Crystal & Symmetry & System & experiment & Theory & Remark & ω$_{max}$(Γ) [1/cm] \\
\hline
Ta$_{2}$GeC & P6$_{3}$/mmc, No. 194 & - & - & vdW-DF2 & without LO-TO splitting & 567 \\
ordered Sn$_{0.5}$Ge$_{0.5}$O$_{2}$ & Pmmm, No. 47 & - & - & r²SCAN & without LO-TO splitting & 864 \\
CaTiIr$_{2}$ & P4/mmm, No. 123 & - & - & GGA-PBEsol & without LO-TO splitting & 306 \\
In4P2AsSb & P3m1 & at 2 GPa & - & CHGNet 0.3.0 (machine-learned potential) & doubtful: it relaxed to a cell whose proportions differ from the given one's by over 8%; without LO-TO splitting & 246 \\
ordered ZrIn$_{0.5}$Al$_{0.5}$ & P4/mmm, No. 123 & +0.5% biaxial strain in the (100) plane & - & r²SCAN & without LO-TO splitting & 302 \\
BiP$_{3}$O$_{4}$F$_{4}$ & P1, No. 1 & - & - & r2SCAN+D3(BJ) & without LO-TO splitting & 1072 \\
La$_{2}$CdCu & P4/mmm, No. 123 & - & - & LDA & without LO-TO splitting & 114 \\
CaCdC$_{4}$N$_{4}$S$_{4}$ & C2, No. 5 & - & - & GGA-PBEsol & without LO-TO splitting & 2016 \\
ordered Sr$_{0.5}$Ca$_{0.5}$IrFeSi$_{2}$ & C222, No. 21 & on the lattice of SrCaIr2Fe2Ge4 & - & r²SCAN & without LO-TO splitting & 447 \\
SrCd$_{2}$Br$_{5}$Cl & Cm, No. 8 & - & - & r²SCAN & without LO-TO splitting & 193 \\
D03 Ta$_{3}$W & - & - & - & r²SCAN & without LO-TO splitting & 182 \\
MgMn$_{3}$STe$_{3}$ & Amm2, No. 38 & - & - & r²SCAN & not the ground state; without LO-TO splitting & 279 \\
ordered Ge$_{0.8}$Si$_{0.2}$ & C2/m, No. 12 & - & - & GGA-PBEsol & without LO-TO splitting & 388 \\
CaAlGa$_{2}$ & Cmcm, No. 63 & - & - & SevenNet-0 (machine-learned potential) & without LO-TO splitting & 230 \\
MoPt & Pmma & -1.6% biaxial strain in the (010) plane & - & r²SCAN & without LO-TO splitting & 237 \\
InBiTa$_{2}$O$_{8}$ & P-1, No. 2 & +1.6% biaxial strain in the (001) plane, other dimensions held & - & GGA-PBEsol & without LO-TO splitting & 848 \\
ordered Cd$_{0.4}$Mg$_{0.6}$S$_{0.4}$Te$_{0.6}$ & R3m, No. 160 & +2% biaxial strain in the (0001) plane & - & GGA-PBEsol & without LO-TO splitting & 296 \\
tetragonal BaPbO3 & I4/mcm & +1% biaxial strain in the (100) plane & - & MACE-MPA-0 (machine-learned potential) & without LO-TO splitting & 589 \\
Ca$_{3}$AlO & Pm-3m, No. 221 & - & - & vdW-DF-C09 & without LO-TO splitting & 300 \\
B1 InN & - & +1% uniaxial strain along [111], other dimensions held & InN (F-43m): highest zone-centre phonon = 457 cm⁻¹ (film, Raman scattering) & LDA & without LO-TO splitting & 279 \\
CaZr$_{2}$SeO$_{8}$ & Cmmm, No. 65 & on the lattice of CaZr2TeO8 & - & HISS & without LO-TO splitting & 774 \\
ordered Cd$_{0.5}$Hg$_{0.5}$Se$_{0.25}$S$_{0.5}$Te$_{0.25}$ & Pm, No. 6 & -2% uniaxial strain along [010] & - & GGA-PBEsol & without LO-TO splitting & 265 \\
In$_{4}$SiO$_{8}$ & C2/m, No. 12 & - & - & MACE-MPA-0 (machine-learned potential) & without LO-TO splitting & 847 \\
MgAl$_{2}$Se$_{4}$ & I-42m, No. 121 & +3% biaxial strain in the (001) plane, other dimensions held & - & r2SCAN+D3(BJ) & without LO-TO splitting & 399 \\
CuMgO2 & Cmme, no. 67 & -3% [010] uniaxial strain & - & HSE06 & without LO-TO splitting & 630 \\
Sb3GaPAs3 & R3m & - & - & GGA-PBEsol & without LO-TO splitting & 382 \\
InAsO$_{4}$ & Cmcm, No. 63 & - & - & LDA & without LO-TO splitting & 901 \\
TiPt$_{2}$Ag & I4/mmm, No. 139 & - & - & HSE06 & without LO-TO splitting & 229 \\
SnHgAu$_{2}$Te$_{4}$ & No. 121 & - & - & MACE-MPA-0 (machine-learned potential) & without LO-TO splitting & 138 \\
La$_{8}$AgAuAl$_{2}$ & I4/mmm, No. 139 & - & - & r²SCAN & without LO-TO splitting & 220 \\
TiPtAl & P63/mmc & - & - & HISS & without LO-TO splitting & 347 \\
ZnAl$_{2}$SnN$_{4}$ & I-4, No. 82 & - & - & GGA-PBEsol & without LO-TO splitting & 701 \\